Calculated properties

Compound & Symmetry & Case & measured & Theory & Calculated E$_{g}$ [eV] \\
\hline
Ag2Ni3In & R-3m & on the lattice of Mg2Ni3In & - & DFT (r2SCAN) & 0.00 \\
cubic BAs & F-43m & -1.5% uniaxial strain along [001] & unstrained BAs (cubic (zinc blende), F-43m): band gap 1.82 eV (single crystal, 300 K, UV-visible absorption) & hybrid DFT (HSE06) & 1.52 \\
NiAgC$_{4}$N$_{4}$ & Cmcm, orthorhombic & - & - & r²SCAN+rVV10 & 0.36 \\
Rb$_{2}$Ra$_{2}$SO$_{2}$ & C2/m, monoclinic & - & - & DFT-PBEsol & 1.06 \\